Simulation summary

GGA-PBEsol run on Be5MgS4Te2 (P3m1) finished: bulk modulus B_0 = 72 GPa
r2SCAN-L run on Pd2AgGa2 (P-3m1) finished: calculated VBM–CBM gap = 0.0 eV
PET-OMat-S (machine-learned potential) run on tetragonal RhCoPd2As2 (P-4m2) (remark: without LO-TO splitting) finished: highest phonon wavenumber at q = 0 (without LO–TO splitting) = 278 cm⁻¹
r²SCAN run on rhombohedral ordered Sn0.6Si0.3Ge0.1 (R3m), under uniaxial strain of +1% in the [11-20] direction finished: E_strain = 0.643 meV atom⁻¹, tension-positive uniaxial stress = 0.796 GPa
r2SCAN+rVV10 run on cubic CaGa2O4 (Fd-3m) finished: hole conductivity effective mass (directional harmonic mean) = 3.445 m_0
optB88-vdW run on trigonal MoVS3Te (P3m1) finished: calculated VBM–CBM gap = 0.0 eV
r2SCAN+D3(BJ) run on orthorhombic Mg2BiN3 (Cmc2_1) finished: highest Gamma-point phonon wavenumber of the calculated cell = 637.9 cm⁻¹
r²SCAN run on rhombohedral CoPtBr6 (R-3) finished: V/N = 25 A^3/atom
LDA run on orthorhombic V2O5 (Pmmn) (remark: doubtful: it relaxed to a cell whose proportions differ from the given one's by over 8%) finished: calculated VBM–CBM gap = 1.3 eV [lab value: optical gap 2.38 eV (orthorhombic layered (Pmmn), optical reflectance)]
r2SCAN+D3(BJ) run on trigonal HfSeTe (P3m1) finished: V/N = 28 A^3/atom
M08-HX run on hexagonal CuCNS (P6_3mc) finished: calculated lowest direct bandgap = 5.705 eV [lab value: CuCNS (rhombohedral beta-CuCNS, R3m): smallest direct gap 3.84 eV (film, UV-vis absorption)]
GGA-PBEsol run on InSb-IV (Cmcm), +2.4% uniaxial strain along [001], other dimensions held finished: electronic density of states near the Fermi level (within about 0.4 eV) = 0.384 states/eV per atom, tension-positive uniaxial stress = 1.348 GPa
PET-MAD-S 1.6 (machine-learned potential) run on Föppl-structure LiO finished: average κ_L at room temperature = 6.853 W/m·K, basal-plane (⊥ c) lattice thermal conductivity at room temperature = 7.420 W/m·K, κ_ph ∥ c at room temperature = 5.719 W/m·K, average lattice thermal conductivity of the isotopically pure crystal at room temperature = 6.933 W/m·K
GFN1-xTB (tight binding) run on rhombohedral ordered In0.2Al0.8P0.2As0.8 (R3m), +1% biaxial strain parallel to (0001) finished: E_strain = 1.578 meV atom⁻¹, average in-plane stress (tensile positive) = 1.113 GPa
AM05 run on IrPt5Ni3 (P31m) finished: electronic density of states near the Fermi level (within about 0.2 eV) = 1.723 states/eV per atom, spin polarization near the Fermi level = -26.17 %, max. atomic spin moment m_s = 0.611 μB
r2SCAN+D3(BJ) run on hexagonal PdO2 (P6_3mc), +1.5% biaxial strain parallel to (0001) finished: relative change in the (0001) interplanar spacing = -1.970 %
PBEsol+SOC run on WRuNi2 (I-4m2) finished: electronic density of states near the Fermi level (within about 0.2 eV) = 0.890 states/eV per atom
GGA-PBEsol run on orthorhombic CaZnAl (Imma) finished: E_f = -0.3 eV/atom
r²SCAN run on tetragonal Mg3BN3 (P4/mmm), +3% biaxial strain parallel to (001) finished: E_strain = 15.78 meV atom⁻¹, average in-plane stress (tensile positive) = 7.401 GPa
r²SCAN run on tetragonal ZrInAl2 (I-4m2) finished: phonon contribution to the basal-plane electrical resistivity at room temperature = 10.91 μΩ·cm, 300 K lattice-scattering resistivity along c = 11.74 μΩ·cm, electron-phonon coupling parameter = 0.211, mean free path of electrons at room temperature = 15.99 nm
LDA run on BaAl2GaSi (I4mm) (remark: doubtful: it includes the strain energy of another functional's geometry) finished: ΔE_mix vs. I4mm BaGa3Si and I4mm BaAl3Si = -21.80 meV atom⁻¹
HSE06 run on MgLaGa2 (P4/mmm) (remark: doubtful) finished: average band velocity magnitude at E_F = 7.613 10⁵ m/s
DD-r2SCANH run on InAl4As2P3 (R3m) finished: calculated VBM–CBM gap = 2.2 eV
GFN1-xTB (tight binding) run on chalcopyrite Ga0.5Al0.5P finished: energy relative to the P-4m2 phase = -3.99 meV atom⁻¹
RPA@r2SCAN run on SiO2 (I-42d) finished: E_f = -3.0 eV/atom [lab value: SiO2 (alpha, P3121): formation enthalpy -910.94 kJ/mol (298 K)]
r2SCAN+rVV10 run on trigonal W2CrSe4Te2 (P3m1) (remark: not the ground state; doubtful; without LO-TO splitting) finished: highest phonon wavenumber at q = 0 (without LO–TO splitting) = 348 cm⁻¹
GGA-PBEsol run on In6GaAs3Sb4 (Cm) (remark: without LO-TO splitting) finished: highest phonon wavenumber at q = 0 (without LO–TO splitting) = 227 cm⁻¹
MS2 run on CaCu2Si2N (I4/mmm) finished: electronic density of states near the Fermi level (within about 0.2 eV) = 0.264 states/eV per atom
LDA+U run on triclinic Cs3CuF6 (P-1), at 2 GPa finished: magnetic moment per atom = 0.2 μ_B/atom
HSE06 run on Cs2SN2 (R-3m) finished: calculated lowest direct bandgap = 2.309 eV
mBJ run on monoclinic Sn3Ge3Se2Te4 (Cm), at 1.5 GPa finished: calculated VBM–CBM gap = 0.5 eV
GGA-PBEsol run on Hf2Ge (I4/mcm) finished: room-temperature resistivity = 22 μΩ·cm [lab value: resistivity 40 μΩ cm (polycrystal, 293 K, four-probe)]